When Ca2Al2O5 (#46) is calculated with r2SCAN+D3(BJ) (remark: without LO-TO splitting), the highest-frequency Γ mode without LO–TO splitting is 835 1/cm. We ran PBEsol on InAlP2 (#156) (pressure: 2 GPa) (remark: without LO-TO splitting) and found that its highest-frequency Γ mode without LO–TO splitting is 424 1/cm. We ran PBEsol on Sb2Ge2O7 (#12) (pressure: 12 GPa) (remark: without LO-TO splitting) and found that its highest-frequency Γ mode without LO–TO splitting is 874 1/cm. When Cd4PbS3Te2 (#160) is calculated with SevenNet-0+D3(BJ) (machine-learned potential) (remark: without LO-TO splitting), the highest-frequency Γ mode without LO–TO splitting is 270 1/cm. We ran PBEsol+D3 on CaTlO6I (#149) (remark: without LO-TO splitting) and found that its highest-frequency Γ mode without LO–TO splitting is 632 1/cm. When Cs2Sn2BrCl5 (#8) is calculated with r2SCAN (remark: without LO-TO splitting), the highest-frequency Γ mode without LO–TO splitting is 273 1/cm. We ran SevenNet-l3i5+D3(BJ) (machine-learned potential) on Cd3Hg2S5 (#160) (-3% axial strain along [0001] at fixed cross-section) (remark: without LO-TO splitting) and found that its highest-frequency Γ mode without LO–TO splitting is 296 1/cm. When Mg3Ge2ZnO6 (#6) is calculated with rVV10 (remark: without LO-TO splitting), the highest-frequency Γ mode without LO–TO splitting is 595 1/cm. When PbCdSn2Se4 (#10) ((001) in-plane biaxial strain of +1.6%) is calculated with PBEsol (remark: without LO-TO splitting), the highest-frequency Γ mode without LO–TO splitting is 149 1/cm. When Cu2CdGeS2Se2 (#42) (-3.6% biaxial strain in (001), no Poisson relaxation) is calculated with r2SCAN (remark: without LO-TO splitting), the highest-frequency Γ mode without LO–TO splitting is 381 1/cm. We ran r2SCAN on NaBa4AuC2O10 (#121) (pressure: 12 GPa) (remark: without LO-TO splitting) and found that its highest-frequency Γ mode without LO–TO splitting is 1510 1/cm. We ran PBEsol on Sr2CuAl (#160) (remark: without LO-TO splitting) and found that its highest-frequency Γ mode without LO–TO splitting is 257 1/cm. We ran PBEsol on AgLi2PS4 (#121) (remark: without LO-TO splitting) and found that its highest-frequency Γ mode without LO–TO splitting is 523 1/cm. We ran r2SCAN on Ga3NAs2 (#119) ((001) in-plane biaxial strain of +0.5%) (remark: without LO-TO splitting) and found that its highest-frequency Γ mode without LO–TO splitting is 447 1/cm. We ran PBEsol on LaTlO3 (P63/mmc) (remark: without LO-TO splitting) and found that its highest-frequency Γ mode without LO–TO splitting is 571 1/cm. When Ca4GeS5 (#79) is calculated with r2SCAN (remark: without LO-TO splitting), the highest-frequency Γ mode without LO–TO splitting is 258 1/cm. When Ba4PtP (#10) is calculated with r2SCAN (remark: without LO-TO splitting), the highest-frequency Γ mode without LO–TO splitting is 208 1/cm. We ran r2SCAN on Ti4Zn (#139) ((100) in-plane biaxial strain of +2.4%) (remark: without LO-TO splitting) and found that its highest-frequency Γ mode without LO–TO splitting is 232 1/cm. We ran r2SCAN on La2O3 (R-3c) (remark: without LO-TO splitting) and found that its highest-frequency Γ mode without LO–TO splitting is 515 1/cm. Experiment gives La2O3 (P-3m1) a highest zone-centre phonon of 408 cm⁻¹ (single crystal, Raman spectroscopy). We ran PET-MAD-S 1.6 (machine-learned potential) on Pb2HgSSe2 (Imm2) (remark: without LO-TO splitting) and found that its highest-frequency Γ mode without LO–TO splitting is 171 1/cm. When Zn2Ga2Sn2Sb5P (C2) is calculated with r2SCAN (remark: without LO-TO splitting), the highest-frequency Γ mode without LO–TO splitting is 299 1/cm. We ran PET-MAD-S 1.6 (machine-learned potential) on Zr3CuAl3Sn2 (#189) (remark: without LO-TO splitting) and found that its highest-frequency Γ mode without LO–TO splitting is 308 1/cm. We ran HSE06 on Sc3Pd2Ga3Si (#189) (remark: without LO-TO splitting) and found that its highest-frequency Γ mode without LO–TO splitting is 295 1/cm. We ran r2SCAN on In6P4SbAs (#8) (remark: without LO-TO splitting) and found that its highest-frequency Γ mode without LO–TO splitting is 321 1/cm. We ran Stillinger-Weber (force field) on ZnSe (R3m) (+2% biaxial strain in the (0001) plane, other dimensions held) (remark: without LO-TO splitting) and found that its highest-frequency Γ mode without LO–TO splitting is 326 1/cm. When unstrained ZnSe (zinc blende, F-43m) is measured, the highest zone-centre phonon is 205 cm⁻¹ (powder, 300 K, Raman scattering). We ran PBEsol on IrPdCuAl (#216) (ε_[110] = +1%, uniaxial) (remark: without LO-TO splitting) and found that its highest-frequency Γ mode without LO–TO splitting is 303 1/cm. We ran PBEsol on Hf6Ga2C (P4/mmm) (on the lattice of Ti6Ga2C) (remark: without LO-TO splitting) and found that its highest-frequency Γ mode without LO–TO splitting is 850 1/cm. When Ti3Ta2NbMn3Ru3 (#35) is calculated with r2SCAN (remark: without LO-TO splitting), the highest-frequency Γ mode without LO–TO splitting is 342 1/cm. We ran PBEsol on HgZnSn2As4 (#82) (remark: without LO-TO splitting) and found that its highest-frequency Γ mode without LO–TO splitting is 229 1/cm. When Ir2AgZn4 (#65) is calculated with PBEsol (remark: without LO-TO splitting), the highest-frequency Γ mode without LO–TO splitting is 257 1/cm. We ran LDA on WPt (#51) (remark: without LO-TO splitting) and found that its highest-frequency Γ mode without LO–TO splitting is 188 1/cm. When wurtzite MgTe ((0001) in-plane biaxial strain of -0.75%) is calculated with PBEsol (remark: without LO-TO splitting), the highest-frequency Γ mode without LO–TO splitting is 265 1/cm.